DFT results

r2SCAN+rVV10 run on SiSbBr (P3m1, No. 156) finished: density of states within about 0.2 eV of the Fermi level = 0.283 states/eV per atom, mean Fermi velocity = 4.624 10⁵ m/s
GGA-PBEsol run on InGaNAs (P3m1, No. 156), +0.5% biaxial strain in the (11-20) plane finished: density of states within about 0.2 eV of the Fermi level = 0.111 states/eV per atom, energy relative to the unstrained cell = 0.306 meV/atom, mean in-plane stress, positive in tension = 0.759 GPa
GGA-PBE run on intermetallic FeMnPdNi (Pmmm, No. 47), on the lattice of FePtPdNi finished: density of states within about 0.2 eV of the Fermi level = 1.031 states/eV per atom, mean Fermi velocity = 3.087 10⁵ m/s, spin polarisation near the Fermi level = -60.34 %, largest spin moment on one atom = 3.516 μB
LDA run on ordered InP₀.₂Sb₀.₈ (R3m, No. 160) (remark: doubtful) finished: density of states within about 0.2 eV of the Fermi level = 0.040 states/eV per atom
PBE+D3(BJ) run on MoReS4 (P-6m2) finished: density of states within about 0.2 eV of the Fermi level = 0.578 states/eV per atom
PBE+D3(BJ) run on molybdenum titanium selenide MoTiSe₄ (P6̄m2, No. 187) finished: density of states within about 0.2 eV of the Fermi level = 0.227 states/eV per atom
r²SCAN run on SiC (P6̄m2, No. 187) finished: density of states within about 0.2 eV of the Fermi level = 0.264 states/eV per atom, mean Fermi velocity = 11.54 10⁵ m/s
GGA-PBE run on intermetallic AuCuSn₈ (C222, No. 21) finished: density of states within about 0.2 eV of the Fermi level = 0.445 states/eV per atom
optB86b-vdW run on tantalum molybdenum sulfide TaMoS₄, two-dimensional crystal, +1.6% biaxial strain in its plane finished: density of states within about 0.2 eV of the Fermi level = 0.421 states/eV per atom
GGA-PBE run on TaNbN2 (Pmm2), +1% biaxial strain in the (001) plane (remark: doubtful) finished: density of states within about 0.2 eV of the Fermi level = 0.053 states/eV per atom
WC run on MgW (Cmmm) finished: density of states within about 0.2 eV of the Fermi level = 0.534 states/eV per atom
GGA-PBE run on HfZr2TiN4 (Pmm2), +1.5% uniaxial strain along [100] finished: density of states within about 0.2 eV of the Fermi level = 0.374 states/eV per atom, energy relative to the unstrained cell = 2.696 meV/atom, uniaxial stress, positive in tension = 5.046 GPa
GGA-PBEsol run on intermetallic CaLu₂ZrCu₄ (R3̄m, No. 166), -0.75% uniaxial strain along [0001] finished: density of states within about 0.2 eV of the Fermi level = 0.770 states/eV per atom
GGA-PBE run on IrCu (Cmmm) finished: density of states within about 0.2 eV of the Fermi level = 1.054 states/eV per atom, mean Fermi velocity = 3.902 10⁵ m/s
LDA run on 1T-PtSe₂, -0.75% biaxial strain in the (0001) plane finished: density of states within about 0.2 eV of the Fermi level = 0.248 states/eV per atom, mean Fermi velocity = 4.890 10⁵ m/s, energy relative to the unstrained cell = 1.601 meV/atom, mean in-plane stress, positive in tension = -1.626 GPa
LDA run on InB₃N₂P₂ (P3m1, No. 156), on the lattice of GaB3N2P2 finished: density of states within about 0.2 eV of the Fermi level = 0.173 states/eV per atom
GGA-PBEsol run on intermetallic LaLi (Pm3̄m, No. 221) finished: density of states within about 0.2 eV of the Fermi level = 1.583 states/eV per atom, mean Fermi velocity = 3.594 10⁵ m/s
r2SCAN+D3(BJ) run on Ga₂NP (P6̄m2, No. 187) finished: density of states within about 0.2 eV of the Fermi level = 0.020 states/eV per atom
LDA run on Ge₃C (P3m1, No. 156), at 4 GPa finished: density of states within about 0.2 eV of the Fermi level = 0.180 states/eV per atom
WC run on silver yttrium germanide AgY₂Ge₂ (P4/mbm, No. 127) finished: density of states within about 0.2 eV of the Fermi level = 0.507 states/eV per atom
GGA-PBE run on NiCuAl2 (P4/mmm), +2% uniaxial strain along [001] finished: density of states within about 0.2 eV of the Fermi level = 0.232 states/eV per atom, mean Fermi velocity = 9.127 10⁵ m/s, energy relative to the unstrained cell = 0.567 meV/atom
GGA-PBEsol run on ordered TiGa₀.₅Al₀.₅ (Pmmm, No. 47) finished: density of states within about 0.2 eV of the Fermi level = 0.824 states/eV per atom
GFN1-xTB (tight binding) run on Si₂CGe (P4̄m2, No. 115), -2% uniaxial strain along [100] finished: density of states within about 0.2 eV of the Fermi level = 0.122 states/eV per atom, energy relative to the unstrained cell = 3.574 meV/atom, uniaxial stress, positive in tension = -3.400 GPa
GGA-PBE run on beta-MnO2 (P42/mnm) finished: density of states within about 0.2 eV of the Fermi level = 0.207 states/eV per atom, largest spin moment on one atom = 2.455 μB [experiment: ordered moment 2.34 μB (rutile, for Mn, neutron scattering)]
GGA-PBEsol run on Cu₆CSe (P6̄m2, No. 187) finished: density of states within about 0.2 eV of the Fermi level = 0.214 states/eV per atom
RPBE run on intermetallic LiRuCd₂ (Fm3̄m, No. 225) (remark: doubtful) finished: density of states within about 0.2 eV of the Fermi level = 0.575 states/eV per atom
LDA run on intermetallic CuSn (P6/mmm, No. 191), +1.2% biaxial strain in the (0001) plane finished: density of states within about 0.2 eV of the Fermi level = 0.382 states/eV per atom, energy relative to the unstrained cell = 2.452 meV/atom, mean in-plane stress, positive in tension = 1.593 GPa
GGA-PBEsol run on SiIn (F4̄3m, No. 216) finished: density of states within about 0.2 eV of the Fermi level = 0.667 states/eV per atom, mean Fermi velocity = 7.031 10⁵ m/s
GGA-PBE run on Hf2TiN3 (Immm), +1.6% biaxial strain in the (001) plane finished: density of states within about 0.2 eV of the Fermi level = 0.399 states/eV per atom, energy relative to the unstrained cell = 8.941 meV/atom, mean in-plane stress, positive in tension = 8.018 GPa
r²SCAN run on ordered GaTe₀.₅S₀.₅ (R3̄m, No. 166) finished: density of states within about 0.2 eV of the Fermi level = 0.428 states/eV per atom, mean Fermi velocity = 8.342 10⁵ m/s
LDA run on D022 TiAl₃ finished: density of states within about 0.2 eV of the Fermi level = 0.436 states/eV per atom, mean Fermi velocity = 4.582 10⁵ m/s
RPBE run on intermetallic AuCuSn₂ (Pnnm, No. 58), +1% uniaxial strain along [010] finished: density of states within about 0.2 eV of the Fermi level = 0.324 states/eV per atom